Formula, Symmetry, System, Functional, Result, measured
defect chalcopyrite cadmium gallium selenide, I-4, -, HSE06@PBE, computed energy gap 2.3 eV, band gap 2.43 eV
NiAs-type vanadium phosphide, P6₃/mmc, -, PBEsol, cell volume per atom 13 Å3/atom, volume 13.62 Å³/atom (diffraction)
C, Fd-3m, at 5 GPa, PBEsol, lattice parameter a 3.541 Å; mass density 3.594 g/cc; mean nearest-neighbor separation 1.533 Å; shortest bond length from C to its first coordination sphere 1.533 Å; distance from C to its farthest first-shell neighbor 1.533 Å; ΔV/V -1.083 %, "C (diamond, Fd-3m) at ambient pressure: a = 3.567 Å (298 K, natural specimen, X-ray diffraction), density 3.52 g/cm³ (CVD)"
B1 lead selenide, -, -1.6% biaxial strain in the (001) plane, PET-MAD-S 1.6 (machine-learned potential), lowest zone-centre optic mode frequency (negative when imaginary) 47.15 1/cm, -
ferroelectric lithium niobate, -, at 8 GPa, LAK, mh* (harmonic average over directions) 1.723 m_0, -
ZnSe (zinc selenide), -, -, GW (G0W0@PBE), computed energy gap 2.4 eV, "band gap 2.7 eV (zincblende, 298 K)"
RuMo, R-3m, -, RPBE, N(E) within ~0.2 eV of EF 1.063 states/eV per atom; average Fermi velocity 5.394 10⁵ m/s, -
YGa2, P6/mmm, -0.75% biaxial strain in the (11-20) plane, PET-OMAD-S (machine-learned potential), cell volume per atom 20 Å3/atom, unstrained YGa2 (P6/mmm): volume 21.10 Å³/atom (diffraction)